Calculations on Ba1 Co1 Mg1 N2 [C2/m, #12] with DFT-HSE06 yield a computed smallest direct band-gap energy E_g,dir of 1.72 eV. With HSE06+D3, we obtain for LaWN3 [R3c] a computed smallest direct band-gap energy E_g,dir of 2.17 eV, a ρ_calc of 9.74 g/cm^3 and a formation energy ΔE_cp relative to the most competing phases of -97 meV per atom. Experiment gives it a smallest direct gap of 2.2 eV (powder). Calculations on Ca3 Ir2 O9 [R-3c, #167] with DFT-HSE06 yield a computed smallest direct band-gap energy E_g,dir of 2.08 eV and a computed E_g (with SOC) of 1.78 eV. With DFT-HSE06, we obtain for Ge2TeS2 [Cc] a computed smallest direct band-gap energy E_g,dir of 2.24 eV. Calculations on In1 K2 Na1 Sb2 [Cmce, #64] with DFT-HSE06 yield a computed smallest direct band-gap energy E_g,dir of 1.27 eV. Calculations on CuInGeS4 [I-4] with DFT-HSE06 yield a computed smallest direct band-gap energy E_g,dir of 2.41 eV. With DFT-HSE06, we obtain for Ba1 N2 Zr1 [P4/nmm, #129] a computed smallest direct band-gap energy E_g,dir of 2.01 eV. Experiment gives Ba1 N2 Zr1 (P4/nmm) a smallest direct gap of 1.99 eV (298 K, diffuse reflectance). With DFT-HSE06, we obtain for Ba2 O3 Zn1 [C2/c, #15] a computed smallest direct band-gap energy E_g,dir of 4.42 eV. With r2SCANh, we obtain for MgGeP2 [I-42d] a computed smallest direct band-gap energy E_g,dir of 2.18 eV, a computed E_g (with SOC) of 2.18 eV, a ρ_calc of 3.01 g/cm^3 and a formation energy ΔE_cp relative to the most competing phases of 3 meV per atom. In experiments on MgGeP2 (sphalerite, F-43m), the band gap is 2.0 eV and the density is 2.92 g/cm³ (298 K, X-ray). Calculations on C2 Ca1 Cd1 O6 [R-3, #148] with DFT-HSE06 yield a computed smallest direct band-gap energy E_g,dir of 6.35 eV and a computed E_g (with SOC) of 5.53 eV. With DFT-HSE06, we obtain for Al4SbAs3 [P-43m] a computed smallest direct band-gap energy E_g,dir of 1.36 eV. With DFT-HSE06, we obtain for Li4Ca2MgGe2N6 [C2/m] a computed smallest direct band-gap energy E_g,dir of 4.16 eV. With DFT-HSE06, we obtain for As1 In4 P3 [Amm2, #38] a computed smallest direct band-gap energy E_g,dir of 1.11 eV. With r2SCANh, we obtain for H4 Ni3 O5 [Pnma, #62] a computed smallest direct band-gap energy E_g,dir of 2.50 eV, a ρ_calc of 3.98 g/cm^3 and a formation energy ΔE_cp relative to the most competing phases of 42 meV per atom. With r2SCANh, we obtain for Sc2TiO5 [Cmc21] a computed smallest direct band-gap energy E_g,dir of 4.72 eV, a ρ_calc of 3.65 g/cm^3 and a formation energy ΔE_cp relative to the most competing phases of -5 meV per atom. With DFT-HSE06, we obtain for Bi2 O1 S2 [P4/nmm, #129] a computed smallest direct band-gap energy E_g,dir of 1.28 eV. Experimentally, it has an optical gap of 0.99 eV (from a Tauc plot that assumes a direct transition, at an unstated temperature, by diffuse reflectance, on a powder). With DFT-HSE06, we obtain for As1 Sb2 Se2 [C2/m, #12] a computed smallest direct band-gap energy E_g,dir of 0.52 eV. With DFT-HSE06, we obtain for Cu2 Hg1 Se1 Si1 Te3 [Cm, #8] a computed smallest direct band-gap energy E_g,dir of 0.82 eV, a computed E_g (with SOC) of 0.63 eV, a ρ_calc of 6.33 g/cm^3 and a formation energy ΔE_cp relative to the most competing phases of 15 meV per atom. Calculations on Al3 N4 Sc1 [Pmn21, #31] with DFT-HSE06 yield a computed smallest direct band-gap energy E_g,dir of 5.05 eV. With DFT-HSE06, we obtain for As2 Ce1 Li2 [P-3m1, #164] a computed smallest direct band-gap energy E_g,dir of 1.60 eV. Calculations on Hf1 Li2 O3 [Cmmm, #65] with DFT-HSE06 yield a computed smallest direct band-gap energy E_g,dir of 6.23 eV and a computed E_g (with SOC) of 5.71 eV. With DFT-HSE06, we obtain for As1 In1 S1 [Pnma, #62] a computed smallest direct band-gap energy E_g,dir of 1.61 eV. With DFT-HSE06, we obtain for Cu2 Mg1 S3 Si1 Te1 [Cm, #8] a computed smallest direct band-gap energy E_g,dir of 2.22 eV. With DFT-HSE06, we obtain for La3 N1 Te3 [Pnma, #62] a computed smallest direct band-gap energy E_g,dir of 1.35 eV, a computed E_g (with SOC) of 1.18 eV, a ρ_calc of 6.11 g/cm^3 and a formation energy ΔE_cp relative to the most competing phases of 33 meV per atom.